PBEsol run on Ba2TiSnO6 (Fm-3m) finished: volume = 13 Å³/atom
GFN1-xTB (tight binding) run on WPd12 (Im-3) finished: shear modulus (Hill average) = 41.32 GPa, Young's modulus (Hill average) = 113.0 GPa, elastic constant C11 = 196.4 GPa, elastic constant C12 = 115.0 GPa, elastic constant C44 = 41.73 GPa, Poisson's ratio (Hill average) = 0.367
HSE06 run on Cd3MgZn2Se5Te (Cm) finished: shortest distance from Cd to its first shell of neighbours = 2.638 Å, longest distance from Cd to its first shell of neighbours = 2.818 Å
PBEsol run on Ge6Se5Te (C2/m), -2% biaxial strain in the (010) plane finished: volume = 22 Å³/atom
CHGNet 0.3.0 (machine-learned potential) run on PuCoC2 (Amm2), +2.25% biaxial strain in the (001) plane (remark: without LO-TO splitting) finished: highest zone-center phonon = 1158 cm-1
r2SCAN run on Sc2O3 (C2/m) finished: hole mass (harmonic mean over directions) = 2.471 m_e
BEEF-vdW run on RhPtCuAl3 (Pmm2), with the lattice vectors of NiPtCuAl3 finished: density of states within about 0.2 eV of the Fermi level = 0.522 states/eV per atom
PBEsol run on Li3PO4 (P-43m) finished: calculated smallest direct gap = 6.332 eV [lab value: Li3PO4 (Pnma): optical gap = 8.37 eV (single crystal, 78 K, optical absorption edge at K = 100 cm-1)]
HSE06 run on H4MnNBr3 (P63), with the lattice vectors of H4FeNBr3 finished: calculated band gap = 3.6 eV
PBEsol run on Y4Sb3Se (Pmm2) finished: formation energy = -1.3 eV/atom
PBEsol run on Mn2CrSi (I4/mmm) (remark: doubtful) finished: magnetic moment = 0.3 μB/atom
LDA run on FeCo3B4 (Pmm2) finished: volume = 7 Å³/atom
LDA run on Rb3CoH6 (Fm-3m) finished: shear modulus (Hill average) = 21.63 GPa, Young's modulus (Hill average) = 53.31 GPa, elastic constant C11 = 63.87 GPa, elastic constant C12 = 17.88 GPa, elastic constant C44 = 20.76 GPa
PBEsol run on Zr8Fe3Pt (C222) finished: density of states within about 0.4 eV of the Fermi level = 1.141 states/eV per atom
PET-OMAD-S (machine-learned potential) run on Mg4S2SeTe (P-4m2) finished: bulk modulus = 47 GPa
PBEsol run on Cr4Mn2CAs (P-3m1) finished: density = 7.620 g/cm³, mean distance to the nearest neighbour = 2.191 Å, lattice constant a = 2.728 Å, lattice constant c = 13.69 Å, mean distance from the Mn site to its 12 nearest neighbours = 2.584 Å
r2SCAN run on MgGeN2 (Cm) finished: shear modulus (Hill average) = 87.15 GPa, Young's modulus (Hill average) = 221.6 GPa, Poisson's ratio (Hill average) = 0.272, longitudinal speed of sound in a polycrystal = 7.945 km/s, transverse speed of sound in a polycrystal = 4.449 km/s
PBEsol run on Fe2C (I4/mcm), 8 GPa finished: lattice constant a = 4.720 Å, lattice constant c = 4.409 Å, density = 8.366 g/cm³, mean distance to the nearest neighbour = 2.058 Å, shortest distance from C to its first shell of neighbours = 2.058 Å, longest distance from C to its first shell of neighbours = 2.204 Å [lab value: Fe2C (phase not stated) at ambient pressure: density = 7.185 g/cm³ (X-ray)]
PBEsol run on Mn6CoNi3 (P4mm) (remark: doubtful) finished: volume = 10 Å³/atom
EV93 run on Fe5Ge2 (Ibam) finished: density of states within about 0.4 eV of the Fermi level = 0.755 states/eV per atom, spin polarisation near the Fermi level = -26.92 %, largest spin moment on one atom = 2.415 μB
r2SCAN run on beta-Al2TiO5 (Cmcm), biaxially strained by +1.2% in the (001) plane finished: electron effective mass = 2.77 m_e
rVV10 run on C6H5N3OSe (P21), 6 GPa finished: electron effective mass = 3.41 m_e
optPBE-vdW run on Co2PtCu8 (C2/m) (remark: doubtful: it includes the strain energy of another functional's geometry) finished: formation energy = 0.1 eV/atom
PET-OMat-S (machine-learned potential) run on LaTiP2 (R-3m) finished: volume = 21 Å³/atom